First-principles data

We ran GLLB-SC on trigonal CdZnS2 (P3m1, #156) ((0001)-plane biaxial strain: +3%) and found that its hole mass (harmonic mean over directions) is 0.470 m_e.
When KMnZr2F11 (P-1) is calculated with DFT (r2SCAN), the net moment is 0.33 μB per atom.
We ran SevenNet-0 (machine-learned potential) on trigonal Au5CoSn6 (P-3m1, #164) and found that its shear modulus (Hill average) is 13.54 GPa, its Young's modulus (Hill average) is 38.39 GPa, its elastic constant C11 is 90.77 GPa, its elastic constant C12 is 71.52 GPa, its elastic constant C13 is 67.16 GPa and its elastic constant C33 is 103.2 GPa.
We ran rSCAN on tetragonal Pb3ZrTi2O9 (P4mm, #99) ((001)-plane biaxial strain: -1%) and found that its theoretical band gap is 1.94 eV.
We ran rev-vdW-DF2 on WMo3S8 (Pmm2) (+1.5% biaxial strain in the (010) plane, other dimensions held) and found that its hole mass (harmonic mean over directions) is 0.715 m_e, its energy relative to the unstrained cell is 6.461 meV/atom and its mean in-plane stress, positive in tension is 3.999 GPa.
We ran PBE+SOC on zinc-blende SiGe and found that its energy of formation is 0.04 eV per atom.
We ran DFT (PBE) on orthorhombic SrPbTi2O6 (Imm2, #44) (uniaxial ε_[001] = +3%, ε⊥ = 0) and found that its highest zone-centre vibration of the computed cell is 782.5 cm⁻¹, its energy relative to the unstrained cell is 4.260 meV/atom and its uniaxial stress, positive in tension is 3.440 GPa.
We ran PET-OMAD-S (machine-learned potential) on 2H-Ge (+1% [11-20] uniaxial strain) and found that its energy relative to the unstrained cell is 0.669 meV/atom and its uniaxial stress, positive in tension is 0.935 GPa.
We ran HSE06@PBE on rhombohedral K3Li3PAs (R3m, #160) ((0001)-plane biaxial strain: -0.8%) and found that its theoretical band gap is 1.81 eV.
When orthorhombic HfZrTa2O8 (Pmmm, #47) is calculated with MACE-MPA-0 (machine-learned potential), the volume is 12.5 Å³ per atom.
We ran RPBE on GaBAsSb (P3m1) and found that its theoretical band gap is 0.00 eV.
When Li2PtF6 (P42/mnm) (+1% biaxial strain in the (001) plane) is calculated with DFT (PBEsol) (remark: doubtful), the hole mass (harmonic mean over directions) is 5.130 m_e.
We ran DFT (PBE) on orthorhombic TaIr3O8 (Cmmm, #65) and found that its longest distance from Ir to its first shell of neighbours is 2.082 Å.
We ran DFT (PBE) on tetragonal Hf2Zr7Co2As4 (P4/mbm, #127) and found that its energy of formation is -0.82 eV per atom.
We ran PBE+D3(BJ) on trigonal In8Se5S3 (P3m1, #156) (+1.5% shear, axes [1-100] and [11-20]) and found that its mean distance to the nearest neighbour is 2.605 Å, its shortest distance from Se to its first shell of neighbours is 2.638 Å and its longest distance from Se to its first shell of neighbours is 2.646 Å.
We ran DFT (PBEsol) on hexagonal CoBC (P-6m2, #187) (pressurized to 1.5 GPa) and found that its net moment is 0.53 μB per atom.
We ran DFT (PBE) on orthorhombic Ta2VC3 (Immm, #71) ((100)-plane biaxial strain: -2.4%) and found that its density of states within about 0.2 eV of the Fermi level is 0.417 states/eV per atom.
When monoclinic LaSbTe3 (P21/m, #11) is calculated with DFT (LDA), the volume is 31.4 Å³ per atom.
When TiNi2Cu (Fm-3m) is calculated with DFT (PBEsol), the energy of formation is -0.30 eV per atom.
When monoclinic K2Sn2Se5 (C2/c, #15) (pressurized to 4.5 GPa) is calculated with DFT (r2SCAN), the volume is 26.6 Å³ per atom.
We ran PET-MAD-S 1.6+D3(BJ) (machine-learned potential) on trigonal Te and found that its volume is 34.9 Å³ per atom. When Te (P3121) is measured, the volume is 33.77 Å³/atom (diffraction).
When orthorhombic BiPO4 (Pbcn, #60) is calculated with DFT (r2SCAN), the volume is 12.2 Å³ per atom. When BiPO4 (P21/m) is measured, the volume is 13.44 Å³/atom (diffraction).
When Mg10TlGa (C2) is calculated with SevenNet-l3i5 (machine-learned potential), the volume is 22.5 Å³ per atom.
When hexagonal RbScO2 (P63/mmc, #194) ((0001)-plane biaxial strain: -1.5%) is calculated with DFT (PBE), the mean electron mass is 0.65 electron masses.